Y₈As₄PSe₃ (space group R3̄m)
functional: r²SCAN
average DOS within approximately ±0.4 eV of the Fermi level: 0.285 states/eV per atom

CsCl-type RhIn (space group Pm-3m), Zr substituting for In, 3.7% Zr
functional: r²SCAN+SOC
average DOS within approximately ±0.4 eV of the Fermi level: 0.496 states/eV per atom

TaMo2C2 (space group C2/m)
functional: HSE
average DOS within approximately ±0.4 eV of the Fermi level: 0.387 states/eV per atom

Sr₂TiOsO₆ (space group Fm3̄m), fluorine at the oxygen position, sublattice concentration 1/18
functional: r²SCAN
average DOS within approximately ±0.4 eV of the Fermi level: 0.435 states/eV per atom

beta-MnO₂
functional: GGA-PBEsol
average DOS within approximately ±0.4 eV of the Fermi level: 0.273 states/eV per atom
largest local spin magnetic moment μ_spin: 2.136 Bohr magnetons
measured: ordered moment 2.34 μB (for Mn)

Rh₂PtIn (space group I4/mmm), cadmium at the indium position, sublattice concentration 1/8
functional: r²SCAN+rVV10+SOC
average DOS within approximately ±0.4 eV of the Fermi level: 1.010 states/eV per atom

AgSn₂Sb₃ (space group Cc)
functional: r²SCAN
average DOS within approximately ±0.4 eV of the Fermi level: 0.136 states/eV per atom

NbCu₂ (space group P6/mmm), hafnium at the niobium position, sublattice concentration 1/12
functional: r²SCAN
remark: doubtful
average DOS within approximately ±0.4 eV of the Fermi level: 0.292 states/eV per atom

Zr₂PtSi₂ (space group C2/m), titanium at the zirconium position, sublattice concentration 1/14
functional: HSE
average DOS within approximately ±0.4 eV of the Fermi level: 0.420 states/eV per atom

TiNb₃Mo₄ (space group Pmmm), hafnium at the niobium position (site 1 of 2), doped with 16.7% hafnium
functional: r²SCAN+SOC
remark: doubtful
average DOS within approximately ±0.4 eV of the Fermi level: 0.997 states/eV per atom

ZrRhP (space group Pnma), iron at the rhodium position, sublattice concentration 1/8
functional: GGA-PBEsol
average DOS within approximately ±0.4 eV of the Fermi level: 0.377 states/eV per atom

Y3AlO (space group Pm-3m)
functional: DFT-LDA
average DOS within approximately ±0.4 eV of the Fermi level: 0.577 states/eV per atom

TiV₃In₂C₂ (space group P3m1), neutral indium-on-titanium antisite, 32-atom host supercell
functional: DFT-LDA
average DOS within approximately ±0.4 eV of the Fermi level: 0.639 states/eV per atom

MgTiCu4 (space group P4/mmm), neutral Cu vacancy (14-fold site), 24-atom cell
functional: AM05
average DOS within approximately ±0.4 eV of the Fermi level: 0.633 states/eV per atom
spin polarisation near the Fermi level: 2.99 %
largest local spin magnetic moment μ_spin: 0.179 Bohr magnetons

La₂AsTe (space group R3̄m), lead at the arsenic position, doped with 25% lead
functional: GGA-PBEsol
average DOS within approximately ±0.4 eV of the Fermi level: 0.412 states/eV per atom

As2Sb2Te3 (space group C2/m)
functional: mBEEF
average DOS within approximately ±0.4 eV of the Fermi level: 0.174 states/eV per atom